Simulation summary

| Crystal | Symmetry | Case | Theory | Remark | Result | expt. |
|---|---|---|---|---|---|---|
| tetragonal Sr4Ag4Te3SBr4 | I4mm, no. 107 | - | DFT-HSE06 | doubtful: the cell and its end members may not have kept one structure | E_mix (ref. SrAgTeBr and SrAgSBr, both P4/nmm) 6.154 meV/atom | - |
| monoclinic Sc2MnCo2Al | C2/m, no. 12 | - | PET-OMat-S (machine-learned potential) | - | S-wave velocity of the polycrystalline material 3.089 km s⁻¹; elastic Debye temperature θ_D 418.1 K | - |
| Hf3Sn2Se5Te5 | P1 | neutral Se vacancy (site 2 of 5), 30-atom cell | rev-vdW-DF2 | - | D(E) averaged from about 0.4 eV below to about 0.4 eV above E_F 0.253 states/eV per atom | - |
| monoclinic ordered Ga0.75Al0.25P0.375As0.625 | Pm, no. 6 | neutral phosphorus-on-arsenic antisite (site 2 of 5), 32-site supercell | DFT-HSE06 | - | calculated width of the largest electronic gap close to E_F 1.938 eV; calculated E_gap (HOMO-LUMO) 1.938 eV | - |
| triclinic CoBiAsO5 | P-1, no. 2 | - | DFT-r2SCAN | - | a-axis length 5.243 Å; b 6.852 Å; length of lattice vector c 6.855 Å | - |
| SrSeO3 | P21/m | - | DFT-HSE06 | - | a-axis length 4.463 Å; b 5.520 Å; length of lattice vector c 6.627 Å; crystal density 4.581 g/cm³; avg. NN distance r_NN 1.883 Å; lattice parameter β (conventional cell) 107.7 deg | a = 6.57, b = 5.475, c = 4.455 Å (295 K, combined X-ray and neutron powder diffraction, on the paper's own axes) |
| cubic perovskite BaMoO3 | Pm-3m | K substituting for Ba, 1 in 8 | DFT-HSE06 | doubtful | D(E) averaged from about 0.4 eV below to about 0.4 eV above E_F 0.292 states/eV per atom | - |
| hexagonal elpasolite Cs2NaGaF6 | - | substitutional rubidium on the cesium site (19-fold site), 1-in-8 replacement | B3LYP | - | calculated width of the largest electronic gap close to E_F 8.620 eV; calculated E_gap (HOMO-LUMO) 8.620 eV | - |
| triclinic Ga9Al6P3As10Te2 | P1, no. 1 | near pair | SevenNet-0+D3(BJ) (machine-learned potential) | doubtful: a label or description may not fit the structure that was computed | pairwise interaction energy ΔE_int (positive = repulsive) 0.153 eV | - |
| InSb2S4F | - | nanosheet | DFT-HSE06 | - | calculated width of the largest electronic gap close to E_F 2.539 eV; calculated E_gap (HOMO-LUMO) 2.539 eV | - |
| CaCu2O3 | Pmmn | Ta substituting for Ca, 1 in 8 | vdW-DF2 | - | D(E) averaged from about 0.4 eV below to about 0.4 eV above E_F 0.344 states/eV per atom | - |
| Cs2BaSn2S4 | C2/m | (010) surface, 8.3 Å film | DFT-HSE06 | - | calculated direct band gap 2.084 eV | - |
| tetragonal KNa2NiO2 | I4/mmm, no. 139 | - | DFT-HSE06 | - | V/N 16.5 Å³ per atom | - |
| hexagonal Mo3VS6Se2 | P-6m2, no. 187 | neutral selenium vacancy, 36-site supercell | r2SCAN+rVV10 | - | average outward relaxation of the first-neighbor shell around the defect 0.418 Å; maximum displacement of a host atom from its unrelaxed position 1.570 Å | - |
| tetragonal TiNi6Ge | P4/mmm, no. 123 | neutral germanium-on-titanium antisite, 32-site supercell | DFT (LDA) | - | D(E) averaged from about 0.4 eV below to about 0.4 eV above E_F 0.662 states/eV per atom | - |
| rhombohedral Sc4HfAl2 | R-3m, no. 166 | (0001) surface, 21.8 Å thick film | LDA (VWN) | doubtful: it includes the strain energy of another functional's geometry | surface energy 1.35 J m⁻² | - |
| orthorhombic ordered Ga0.25Al0.75P0.5As0.5 | Amm2, no. 38 | - | DFT-PBEsol | - | bulk modulus 79 GPa | - |
| monoclinic ordered Cd0.25Zn0.75S0.75Te0.25 | Cm, no. 8 | - | DFT-HSE06 | - | V/N 23.4 Å³ per atom | - |
| cubic Ti3Cu2O | P4132, no. 213 | (001) surface, 5.0 Å thick film | DFT-r2SCAN | - | surface energy 2.22 J m⁻² | - |
| orthorhombic La2Al2Ge | Cmcm, no. 63 | neutral germanium interstitial, 30-atom supercell, referenced to the pure elements | MACE-MPA-0 (machine-learned potential) | - | formation enthalpy 1.57 eV | - |
| tetragonal SrMg3La2 | P4/mmm, no. 123 | - | MACE-MPA-0 (machine-learned potential) | - | Hill-averaged shear modulus G_H 18.74 GPa; E_Hill 47.06 GPa; C11 47.03 GPa; C12 25.64 GPa; C13 25.13 GPa; C33 43.23 GPa | - |
| Ti2VIr3 | P4/mmm | (110) surface, 8.0 Å film | BEEF-vdW | doubtful: it includes the strain energy of another functional's geometry | surface energy 2.45 J m⁻² | - |
| SrMgBiI | R-3m | sheet, 2 layers | HISS | - | calculated band-gap energy 2.10 eV | - |
| hexagonal CoNi5 | P-6m2, no. 187 | (11-20) surface, 6.1 Å thick film | DFT-HSE06 | doubtful: the run may have ended in a false, metastable or unconverged electronic or spin state | workfunction 4.27 eV | - |
| K3NiO2 | P42/mnm | (100) surface, 9.0 Å film | r2SCAN+rVV10 | - | surface energy 0.68 J m⁻² | - |
| PtZn3 | Pmmn | Co substituting for Pt, 1 in 8 | r2SCAN+rVV10 | - | substitutional energy 1.79 eV | - |
| L12 TaCo3 | Pm-3m | (311) surface, 4.3 Å film | DFT-PBEsol | - | workfunction 4.55 eV | - |
| tetragonal BeZn3Te4 | P-4m2, no. 115 | substitutional bromine on the tellurium site (next to 2 Be and 2 Zn), 1-in-16 replacement | PET-OMAD-S (machine-learned potential) | - | substitutional energy 0.17 eV | - |
| Sc2HfGa | - | (110) film, about 9 Å thick (on the ordered crystal's own axes), with In for the outermost Ga | DFT-HSE06 | - | workfunction 3.84 eV | - |
| cubic BaSrAgSb | F-43m, no. 216 | substitutional bismuth on the antimony site, 1-in-8 replacement | B3LYP | - | calculated width of the largest electronic gap close to E_F 0.989 eV; calculated E_gap (HOMO-LUMO) 0.989 eV | - |
| rhombohedral PtB | R-3m, no. 166 | substitutional palladium on the platinum site, 1-in-14 replacement | DFT-PBEsol | - | substitutional energy 0.17 eV | - |
| monoclinic Pd5Se | C2/m, no. 12 | (010) surface, 4.3 Å thick film | DFT (LDA) | - | calculated band-gap energy 0.00 eV | - |